compound & space group & case & theory & remark & result & measured \\
\hline
rhombohedral Ba3Nb2O8 & R-3m & constrained to the Sr3Nb2O8 lattice & PBEsol & - & calculated band gap 4.68 eV & - \\
monoclinic hafnium triselenide & P2_1/m & -1% uniaxial deformation along [100] & r²SCAN+D3(BJ) & - & volume 23.2 Å³ per atom & - \\
Y2Si2O7 & Fd-3m & +1% uniaxial strain along [110], other dimensions held & r²SCAN & - & mean distance to the nearest neighbour 1.900 Å; shortest distance from Y to its first shell of neighbours 2.088 Å; longest distance from Y to its first shell of neighbours 2.090 Å & - \\
monoclinic MgAg2SiTeSe3 & Cm & - & PBEsol & - & volume 25.9 Å³ per atom & - \\
rhombohedral Pb2MgSn2Se5 & R-3m & - & PET-OMat-S (machine-learned potential) & - & bulk modulus 47 GPa & - \\
hexagonal TiFe6Ge4Si2 & P6/mmm & +3% uniaxial deformation along [1-100] & PBEsol & doubtful & mean transverse strain -0.762 % & - \\
tetragonal UCr4C4 & I4/m & - & PBEsol & - & calculated band gap 0.00 eV & - \\
orthorhombic tantala & Pnma & - & BEEF-vdW & - & calculated smallest direct gap 2.917 eV & Ta2O5 (Amm2): band gap 4.0 eV (powder, diffuse reflectance) \\
cubic MnRuRhGe & F-43m & - & LDA & - & bulk modulus 255 GPa & - \\
CdHfSi2O7 & C2 & - & r²SCAN & - & hole mass (harmonic mean over directions) 2.121 m_e; median energy of the optical transitions 11.38 eV & - \\
trigonal InGa3Al4N8 & P3m1 & +1.5% uniaxial deformation along [0001] & PBEsol & - & mean electron effective mass 0.27 electron masses & - \\
trigonal Ge3TeSSe4 & P3m1 & constrained to the Pt3TeSSe4 lattice & r²SCAN+D3(BJ) & - & density of states within about 0.2 eV of the Fermi level 0.335 states/eV per atom & - \\
trigonal LaYCu2O4 & P-3m1 & - & LDA & - & formation energy -2.53 eV per atom & - \\
TiV3O8 & Pm & +1.2% shear strain between [100] and [010] & PBEsol & - & density of states within about 0.4 eV of the Fermi level 0.360 states/eV per atom; spin polarisation near the Fermi level 73.35 %; largest spin moment on one atom 1.066 μB; energy relative to the unstrained cell 0.171 meV/atom; shear stress 0.285 GPa & - \\
delafossite YCuO2 & R-3m & +1.2% biaxial strain in the (10-10) plane & QSGW & - & calculated smallest direct gap 5.651 eV & - \\
hexagonal ScRhGe & P-62m & - & WC & - & density of states within about 0.2 eV of the Fermi level 0.419 states/eV per atom & - \\
SiO2 & P6222 & +1.6% uniaxial strain along [0001], other dimensions held & r²SCAN & - & mean electron effective mass 0.52 electron masses & SiO2 (amorphous): electron mass 0.5 m_e (film, tunnelling effective mass, thermally grown thin oxide, Fowler-Nordheim tunnelling) \\
tetragonal lead(II) molybdate & I4_1/a & pressurized to 16 GPa & PBEsol & - & volume 12.5 Å³ per atom & PbMoO4 (I41/a) at ambient pressure: volume 14.88 Å³/atom (diffraction) \\
rhombohedral Ga7P2Bi2Sb3 & R3m & pressurized to 6 GPa & r²SCAN & - & lattice constant a 4.119 Å; lattice constant c 70.99 Å; density 6.366 g/cm³; mean distance to the nearest neighbour 2.475 Å; shortest distance from Sb to its first shell of neighbours 2.546 Å; longest distance from Sb to its first shell of neighbours 2.594 Å & - \\
rhombohedral Pb2Sn2S3Se & R-3m & - & r²SCAN & - & formation energy -0.54 eV per atom & - \\
orthorhombic MgHf4TiNi6 & Imm2 & - & vdW-DF2 & - & calculated band gap 0.00 eV & - \\
monoclinic In4TeS3 & P2_1 & - & PBEsol+D3(BJ) & doubtful: it includes the strain energy of another functional's geometry & energy relative to the Pm order 3.225 meV/atom & - \\
ZnCd4S4Se & P1 & - & optB88-vdW & - & calculated band gap 1.17 eV & - \\
rhombohedral nickel titanium & R-3m & - & PBEsol & doubtful: it relaxed to a cell whose proportions differ from the given one's by over 8% & formation energy -0.10 eV per atom & TiNi (CsCl type, Pm-3m): formation enthalpy -15.9 kcal/mol (298 K) \\
tetragonal Nb5W & P4/mmm & - & r²SCAN & - & density of states within about 0.2 eV of the Fermi level 1.176 states/eV per atom & - \\
Mg8SSe7 & P3m1 & - & PBEsol & - & volume 25.7 Å³ per atom & - \\
tetragonal Os4FeGa5 & P4/mmm & (110)-plane biaxial strain: +1.6%, cell clamped out of plane & r²SCAN & - & net magnetic moment 0.22 μB per atom & - \\
cubic cesium hexafluorostannate & Fm-3m & - & GW (G0W0@HSE06) & - & calculated band gap 10.63 eV & - \\
LaIr2Al2 & I4/mmm & - & HSE06 & - & volume 18.9 Å³ per atom & - \\
hexagonal Cd2WVN4 & P-6m2 & - & PET-OMat-S (machine-learned potential) & - & shear modulus (Hill average) 31.93 GPa; Young's modulus (Hill average) 90.81 GPa; elastic constant C11 351.6 GPa; elastic constant C12 193.1 GPa; elastic constant C13 101.8 GPa; elastic constant C33 288.8 GPa & - \\
tetragonal caesium niobate & P4mm & - & SevenNet-l3i5 (machine-learned potential) & - & bulk modulus 64 GPa & - \\
rhombohedral MgBe4SSe4 & R3m & - & PET-OMat-S (machine-learned potential) & - & shear modulus (Hill average) 36.92 GPa; Young's modulus (Hill average) 93.61 GPa; elastic constant C11 125.2 GPa; elastic constant C12 37.53 GPa; elastic constant C13 31.43 GPa; elastic constant C33 154.8 GPa & - \\